Computed values

| Crystal | Space group | System | Functional | Volume [Å³/atom] | experiment |
|---|---|---|---|---|---|
| VAsO5 | P4/nmm | - | rev-vdW-DF2 | 12.6 | VAsO5 (P21/c): volume 11.92 Å³/atom (298 K, diffraction) |
| PdCo3GeSi3 | R3 | at 5 GPa | r²SCAN | 11.5 | - |